With r²SCAN, we obtain for AlB2-type TiB2 [P6/mmm] (remark: doubtful: two programs disagree under PBEsol) a resistivity at 300 K of 6.7 μΩ cm. Experimentally, TiB2 (P6/mmm) has a resistivity of 7.4 μΩ cm (polycrystal, 99% dense, 298 K, four-point ac impedance).

With GGA-PBEsol, we obtain for CoSnSi [F-43m] (remark: doubtful: two programs disagree under PBEsol) a resistivity at 300 K of 17.7 μΩ cm.

Calculations on ZnRuAs [P4/nmm] with GGA-PBEsol yield a resistivity at 300 K of 34.3 μΩ cm.

Calculations on TaV3Ga2C2 [P3m1] with r²SCAN yield a resistivity at 300 K of 26.9 μΩ cm.

Calculations on Ti2ReB2 [P4/mbm] with GGA-PBEsol yield a resistivity at 300 K of 9.8 μΩ cm.

Calculations on YGa2Si2 [P-3m1] with GGA-PBEsol yield a resistivity at 300 K of 15.6 μΩ cm.

With GGA-PBEsol, we obtain for CaAuGa6 [P4/mmm] a resistivity at 300 K of 23.4 μΩ cm.

With GGA-PBEsol, we obtain for LaAuAl [Imm2] a resistivity at 300 K of 48.7 μΩ cm.

Calculations on NbMo2C2 [R-3m] with GGA-PBEsol yield a resistivity at 300 K of 21.0 μΩ cm.

Calculations on Ti3IrGa5 [P-62m] (on the lattice of Zr3IrGa5) with GGA-PBEsol yield a resistivity at 300 K of 140.5 μΩ cm.

With r²SCAN, we obtain for BaHfAu2Ga2 [P-6m2] a resistivity at 300 K of 57.3 μΩ cm.

Calculations on BaIrRhC2 [I-4m2] with r²SCAN yield a resistivity at 300 K of 32.0 μΩ cm.

With GGA-PBEsol, we obtain for Sr2Pt2Cd [Immm] a resistivity at 300 K of 14.1 μΩ cm.

Calculations on TaW2Ru [Pm] with r²SCAN yield a resistivity at 300 K of 33.0 μΩ cm.

With r²SCAN, we obtain for Zr4CN2 [I4/mmm] a resistivity at 300 K of 42.7 μΩ cm.

With GGA-PBEsol, we obtain for YScB4 [P6/mmm] a resistivity at 300 K of 11.0 μΩ cm.

With r²SCAN, we obtain for TaWMo2N4 [P-3m1] a resistivity at 300 K of 17.7 μΩ cm.

With r²SCAN, we obtain for Li2In [I4/mmm] a resistivity at 300 K of 13.5 μΩ cm.

Calculations on MgIrZn [I4mm] with r²SCAN yield a resistivity at 300 K of 11.2 μΩ cm.

With r²SCAN, we obtain for BaZn2PtAu [I4mm] a resistivity at 300 K of 21.6 μΩ cm.

Calculations on NbW2MoC4 [Cmm2] with r²SCAN yield a resistivity at 300 K of 18.5 μΩ cm.

With GGA-PBEsol, we obtain for Zr4Cu [I4/mmm] a resistivity at 300 K of 48.5 μΩ cm.

Calculations on Zr4MoAl3 [I4/mmm] with GGA-PBEsol (remark: doubtful: it relaxed to a cell whose proportions differ from the given one's by over 8%) yield a resistivity at 300 K of 49.4 μΩ cm.

With GGA-PBEsol, we obtain for MoRu2Ni [P-6m2] (at 1.5 GPa) a resistivity at 300 K of 24.1 μΩ cm.